First-principles data

Within PBEsol on HSE06 bands + spin-orbit coupling, CdAlSbSe [R3m] (-3.6% biaxial strain in the (0001) plane) is found to have a 300 K electron mobility averaged over x, y and z of 1219 cm²/(V s), a μn (∥ strain plane, avg., 300 K) of 1077 cm²/(V s), a μe,⊥(300 K) along the strain-plane normal of 1502 cm²/(V s), a directionally averaged hole mobility at 300 K of 306.7 cm²/(V s), a mean in-plane hole mobility at 300 K (plane of strain) of 430.4 cm²/(V s) and a μh,⊥ (⊥ to strained plane, T = 300 K) of 59.41 cm²/(V s).
BaCa2As2 [P-3m1] was studied in PBEsol on HSE06 bands + spin-orbit coupling, where its 300 K electron mobility averaged over x, y and z equals 36.89 cm²/(V s), its μe,ab (300 K) equals 40.92 cm²/(V s) and its electron mobility parallel to c at 300 K equals 28.85 cm²/(V s).
K2PtTe2 [Immm] was studied in PBEsol on HSE06 bands + spin-orbit coupling, where its 300 K electron mobility averaged over x, y and z equals 34.07 cm²/(V s).
N [Cmcm] was studied in PBEsol on HSE06 bands + spin-orbit coupling, where its 300 K electron mobility averaged over x, y and z equals 11.42 cm²/(V s), its electron mobility along the stress direction at 300 K equals 8.601 cm²/(V s) and its average μe perpendicular to the stress direction at T = 300 K equals 12.82 cm²/(V s).
Li₃SeH [Pm-3m] was studied in PBEsol on HSE06 bands + spin-orbit coupling, where its 300 K electron mobility averaged over x, y and z equals 96.29 cm²/(V s) and its directionally averaged hole mobility at 300 K equals 56.46 cm²/(V s).
Within PBEsol on HSE06 bands + spin-orbit coupling, SrCaSSe [R3m] is found to have a 300 K electron mobility averaged over x, y and z of 58.34 cm²/(V s), a μe,ab (300 K) of 58.38 cm²/(V s) and an electron mobility parallel to c at 300 K of 58.27 cm²/(V s).
Within PBEsol on HSE06 bands + spin-orbit coupling, InGaPAs [Pmm2] is found to have a 300 K electron mobility averaged over x, y and z of 4317 cm²/(V s), an electron mobility along the stress direction at 300 K of 4569 cm²/(V s), an average μe perpendicular to the stress direction at T = 300 K of 4192 cm²/(V s), a directionally averaged hole mobility at 300 K of 401.8 cm²/(V s), a hole mobility along the stress direction at 300 K of 280.6 cm²/(V s) and a μp (⊥ stress, avg., 300 K) of 462.3 cm²/(V s).
Within PBEsol on HSE06 bands + spin-orbit coupling, MgZnSeTe [R3m] (+1.6% biaxial strain in the (0001) plane) (remark: doubtful) is found to have a 300 K electron mobility averaged over x, y and z of 564.5 cm²/(V s), a μn (∥ strain plane, avg., 300 K) of 581.4 cm²/(V s), a μe,⊥(300 K) along the strain-plane normal of 530.9 cm²/(V s), a directionally averaged hole mobility at 300 K of 96.55 cm²/(V s), a mean in-plane hole mobility at 300 K (plane of strain) of 138.1 cm²/(V s) and a μh,⊥ (⊥ to strained plane, T = 300 K) of 13.50 cm²/(V s).
ZnSe (+1.5% uniaxial strain along [110]) was studied in PBEsol on HSE06 bands + spin-orbit coupling, where its 300 K electron mobility averaged over x, y and z equals 732.2 cm²/(V s), its electron mobility along the stress direction at 300 K equals 736.5 cm²/(V s), its average μe perpendicular to the stress direction at T = 300 K equals 730.1 cm²/(V s), its directionally averaged hole mobility at 300 K equals 74.29 cm²/(V s), its hole mobility along the stress direction at 300 K equals 50.80 cm²/(V s) and its μp (⊥ stress, avg., 300 K) equals 86.03 cm²/(V s). When unstrained ZnSe (F-43m) is measured, the electron mobility is 600 cm²/(V s) (295 K). When unstrained ZnSe (zincblende, F-43m) is measured, the hole mobility is 28 cm²/(V s) (300 K, intrinsic).
AuSbO₄ [I-4] was studied in PBEsol on HSE06 bands + spin-orbit coupling, where its 300 K electron mobility averaged over x, y and z equals 67.88 cm²/(V s), its μe,ab (300 K) equals 77.80 cm²/(V s) and its electron mobility parallel to c at 300 K equals 48.04 cm²/(V s).
AlBAs₂ [R3m] (-2% uniaxial strain along [1-100]) was studied in PBEsol on HSE06 bands + spin-orbit coupling, where its 300 K electron mobility averaged over x, y and z equals 628.8 cm²/(V s) and its average μe perpendicular to the stress direction at T = 300 K equals 699.6 cm²/(V s).
Within PBEsol on HSE06 bands + spin-orbit coupling, GaAlSb₂ [R3m] is found to have a 300 K electron mobility averaged over x, y and z of 10410 cm²/(V s), a μe,ab (300 K) of 11450 cm²/(V s) and an electron mobility parallel to c at 300 K of 8340 cm²/(V s). In experiments on Al0.5Ga0.5Sb (alloy, F-43m), the electron mobility is 119 cm²/(V s) (film, 4.1e+17 carriers per cm³, 300 K, Hall mobility, n-type, Te-doped, in the dark).
Al₄P₃Sb [Amm2] (+1% uniaxial strain along [100]) was studied in PBEsol on HSE06 bands + spin-orbit coupling, where its 300 K electron mobility averaged over x, y and z equals 583.5 cm²/(V s), its electron mobility along the stress direction at 300 K equals 464.9 cm²/(V s), its average μe perpendicular to the stress direction at T = 300 K equals 642.8 cm²/(V s), its directionally averaged hole mobility at 300 K equals 317.9 cm²/(V s), its hole mobility along the stress direction at 300 K equals 662.5 cm²/(V s) and its μp (⊥ stress, avg., 300 K) equals 145.7 cm²/(V s).
Within PBEsol on HSE06 bands + spin-orbit coupling, wurtzite CdS [P63mc] (+1% uniaxial strain along [1-100]) is found to have a 300 K electron mobility averaged over x, y and z of 386.1 cm²/(V s), an electron mobility along the stress direction at 300 K of 395.9 cm²/(V s), an average μe perpendicular to the stress direction at T = 300 K of 381.2 cm²/(V s), a directionally averaged hole mobility at 300 K of 26.90 cm²/(V s), a hole mobility along the stress direction at 300 K of 20.76 cm²/(V s) and a μp (⊥ stress, avg., 300 K) of 29.97 cm²/(V s). Measurements on unstrained CdS (P63mc) find a hole mobility of 0.005 m²/(V s) (300 K, pure). Measurements on unstrained CdS (wurtzite, P63mc) find an electron mobility of 340 cm²/(V s).
ScAlCO [P6₃mc] was studied in PBEsol on HSE06 bands + spin-orbit coupling, where its 300 K electron mobility averaged over x, y and z equals 104.0 cm²/(V s), its μe,ab (300 K) equals 137.1 cm²/(V s), its electron mobility parallel to c at 300 K equals 37.79 cm²/(V s), its directionally averaged hole mobility at 300 K equals 59.89 cm²/(V s), its μh,ab (300 K) equals 80.16 cm²/(V s) and its out-of-plane (c-axis) hole mobility at 300 K equals 19.35 cm²/(V s).
Sc₃GaN₄ [I4/mmm] (at 2.5 GPa) was studied in PBEsol on HSE06 bands + spin-orbit coupling, where its 300 K electron mobility averaged over x, y and z equals 292.3 cm²/(V s), its μe,ab (300 K) equals 389.4 cm²/(V s), its electron mobility parallel to c at 300 K equals 98.06 cm²/(V s), its directionally averaged hole mobility at 300 K equals 153.1 cm²/(V s), its μh,ab (300 K) equals 166.5 cm²/(V s) and its out-of-plane (c-axis) hole mobility at 300 K equals 126.4 cm²/(V s).